1. PbFe2HfO6 in R32, no. 155: RPBE magnetic moment per atom 0.61 μ_B/atom
2. CuVO2S in P4/mmm, no. 123: PBE calculated bandgap 0.00 eV
3. HfSi in Cmmm: PBEsol volume 16.9 Å³ per atom; vs experiment: HfSi (Pnma): volume 16.97 Å³/atom (diffraction)
4. A15 trivanadium silicide, +1% equibiaxial strain in (001): PBE calculated bandgap 0.00 eV; vs experiment: unstrained V3Si (Pm-3n): band gap 0 eV (a metal, no gap)